Computed values

MnNiF4 [Cmmm, orthorhombic], V_F[0] (next to 1 Mn and 2 Ni), 24-atom cell / PBEsol / total magnetic moment per cell 13 μ_B / maximum local spin moment 3.999 μ_B
sillimanite (Al2SiO5) / HSE06@PBE / theoretical largest E_g near the Fermi energy 7.087 eV / theoretical E_gap (HOMO-LUMO) 7.087 eV; vs expt.: band gap 9.1 eV (single crystal, XPS valence edge plus core-level electron energy loss onset)
ilmenite-type sodium metaniobate(10-11) surface [R-3, rhombohedral], 17.9 Å film / HSE06+D3(BJ) / E_vac − E_VBM 7.62 eV
ZrTiSi2 [Pmn21], (100) surface, 5.6 Å film / LDA / E_vac − E_F 4.14 eV
TaNbN2 [P-3m1, trigonal], B_i[0], under +1.2% of biaxial strain in the (0001) plane, 32-atom cell, from the pure elements / PET-OMat-S (machine-learned potential) / formation enthalpy 3.95 eV
Nb2CN(10-10) surface [R-3m, rhombohedral], 3.6 Å film / LDA / E_vac − E_F 3.77 eV
NbSiC2 [R3m] / r²SCAN / minimum optical phonon frequency ω_min at the Γ point (imaginary modes negative) 151.8 1/cm
lithium zinc phosphide(110) surface [F-43m, cubic], 18.3 Å film / PET-OMAD-S (machine-learned potential) / surface energy γ 0.71 J/m^2
ZnGeCl6 [C2, monoclinic] / r²SCAN+D3(BJ) / theoretical electronic band gap 2.91 eV
InGa3Se4, Hg_In in a sheet, 1 in 4 / PBE (remark: doubtful) / E_vac − E_F 5.44 eV
RuO2 [P42/mnm], (001) surface, 6.2 Å film / PBEsol / surface energy γ 1.97 J/m^2
HfWO5 [Pmc21], neutral Xe interstitial, 28-atom cell / HSE06 / theoretical largest E_g near the Fermi energy 3.593 eV / theoretical E_gap (HOMO-LUMO) 3.593 eV
beta-trisilicon tetranitride(0001) surface, 7.3 Å film / LDA / EA 4.19 eV; vs expt.: Si3N4 (amorphous): electron affinity 2.1 eV
Ni2GeSi, film with its surfaces parallel to the (100) planes, about 9 Å thick, with Ti for the outermost Ge / PBE / density of states N(E) averaged over approximately E_F ± 0.2 eV 0.490 states/eV per atom
fluorite-type cobalt disilicide(110) surface, 3.8 Å film / PBEsol / avg. NN distance r_NN 2.268 Å / film thickness (nucleus to nucleus) 2.028 Å / minimum interatomic distance 2.268 Å
Ag3Ga [R-3m, rhombohedral] / r²SCAN / theoretical electronic band gap 0.00 eV